DFT results

Within r²SCAN+D3(BJ), YSi2TaSe8 (I-4m2, No. 119) is found to have an atomic volume of 24.8 Å³ per atom. NbFe2In (Fm-3m) (+2% biaxial strain in the (110) plane) was studied in MACE-MPA-0 (machine-learned potential) (remark: without LO-TO splitting), where its highest Γ-point phonon frequency equals 198 1/cm. Within PET-OMat-S (machine-learned potential), In5N3As2 (R3m, No. 160) is found to have an elastic constant C44 of 26.90 GPa, a Poisson's ratio from the Hill-averaged bulk and shear moduli of 0.338, a Vickers hardness H_V from an empirical formula of 4.030 GPa, a longitudinal acoustic velocity (polycrystalline average) of 4.223 km s⁻¹, a transverse sound velocity v_t of the polycrystalline aggregate of 2.089 km s⁻¹ and a Debye temperature from elastic wave velocities of 253.9 K. Within BLYP, RbPbSbCl6 (P312, No. 149) is found to have a harmonic mean of the directional hole effective masses of 3.261 m0. Within PET-MAD-S 1.6 (machine-learned potential), Cs2SiCl6 (Fm-3m, No. 225) (remark: without LO-TO splitting) is found to have a highest Γ-point phonon frequency of 408 1/cm. Ba9Te2Se (C2/m, No. 12) was studied in DFT (PBEsol), where its ΔE_f equals -0.83 eV per atom. 2H-CuAlO2 (P63/mmc) (+0.8% biaxial strain in the (10-10) plane) was studied in HSEsol, where its atomic volume equals 9.8 Å³ per atom. When unstrained CuAlO2 (P63/mmc) is measured, the volume is 9.99 Å³/atom (diffraction). Sr2PtAuZn2Si4 (C222, No. 21) was studied in DFT (PBEsol), where its atomic volume equals 18.3 Å³ per atom. TaNbAsSb (Imm2, No. 44) was studied in r2SCAN meta-GGA, where its lattice parameter along the a axis equals 3.585 Å, its unit-cell parameter b equals 3.562 Å, its c-axis length equals 12.14 Å, its mass density equals 10.08 g cm⁻³, its mean NN distance equals 2.667 Å and its average distance from Sb to its 6 nearest neighbors equals 2.780 Å. Within r2SCAN meta-GGA, cubic perovskite CsPbF3 is found to have a lattice parameter along the a axis of 4.833 Å, a mass density of 5.840 g cm⁻³, a mean NN distance of 2.617 Å and an average distance from Cs to its 12 nearest neighbors of 3.418 Å. In experiments on it, a = 4.803 Å (298 K, neutron powder diffraction) and the density is 6 g/cm³. the beryllium cadmium zinc telluride BeCd2ZnTe4 (I-4, No. 82) was studied in HSE06 hybrid DFT, where its theoretical E_g equals 2.24 eV. the zirconium gold chloride ZrAuCl6 (P-1, No. 2) was studied in rVV10, where its theoretical E_g equals 0.00 eV. Within r2SCAN meta-GGA, AlSb (F-43m) (-2% uniaxial strain along [111]) is found to have an E_strain of 3.692 meV atom⁻¹ and a uniaxial stress σ (positive in tension) of -2.003 GPa. Ga4B2PSb5 (P3m1) was studied in HSE06 hybrid DFT, where its ΔE_f equals 0.04 eV per atom. TiAl3-type Pd3In (I4/mmm) (+0.75% uniaxial strain along [110]) was studied in PET-OMat-S (machine-learned potential), where its lowest zone-centre optic mode frequency (negative when imaginary) equals 122.1 1/cm. ferroelectric LiTaO3 (R3c) (+1.5% uniaxial strain along [0001]) was studied in r2SCAN meta-GGA (remark: doubtful), where its κ_ph ∥ c at 300 K equals 8.274 W/m-K. Experimentally, unstrained LiTaO3 (R3c) has a thermal conductivity of 4.2 W/(m K) (single crystal). the Mg-Pd-Sn compound Mg2Pd2Sn (Immm, No. 71) (constrained to the Mg2Pd2Ga lattice) was studied in optB88-vdW, where its DOS near E_F (about ±0.2 eV) equals 0.396 states/eV per atom. Within r2SCAN meta-GGA, the Sr-Ir-In compound SrIrIn2 (Cmcm, No. 63) is found to have a DOS near E_F (about ±0.4 eV) of 0.489 states/eV per atom. Within MACE-MPA-0 (machine-learned potential), the silver thallium bismuth chloride Ag2TlBiCl6 (R3, No. 146) is found to have an atomic volume of 29.8 Å³ per atom. PdSbAs (Pmn21) (+1.6% biaxial strain in the (001) plane, other dimensions held) was studied in r²SCAN-L, where its DOS near E_F (about ±0.2 eV) equals 0.416 states/eV per atom, its E_strain equals 7.146 meV atom⁻¹ and its half-trace of the in-plane stress tensor (compression negative) equals 3.209 GPa. Nb3Ti2Mo (Amm2) was studied in PBEsol+DMFT, where its highest long-lived on-site d-electron moment in the paramagnetic (PM) phase equals 0.233 Bohr magnetons, its max. instantaneous d moment equals 1.763 Bohr magnetons and its ratio of the quasiparticle effective mass to the band mass equals 1.162. chalcopyrite MgSiAs2 ([001]–[100] shear strain: +1.8%) was studied in r2SCAN meta-GGA, where its low-frequency dielectric constant equals 10.8. Within PET-OMat-S (machine-learned potential), KNa3S2 (P-4m2) is found to have an arithmetic mean of the Voigt and Reuss shear moduli of 10.01 GPa, a Hill-averaged Young's modulus of 26.41 GPa, an elastic constant C11 of 40.80 GPa, an elastic constant C12 of 18.69 GPa, an elastic constant C13 of 13.67 GPa and an elastic constant C33 of 45.73 GPa. Within PBEsol+SOC, the Mn-Co-Pd compound MnCo2Pd (P4mm, No. 99) (pressurized to 6 GPa) is found to have a DOS near E_F (about ±0.2 eV) of 0.757 states/eV per atom, a largest on-site spin moment of 3.445 Bohr magnetons and a largest magnitude of the atomic orbital moment μ_L of 0.083 Bohr magnetons.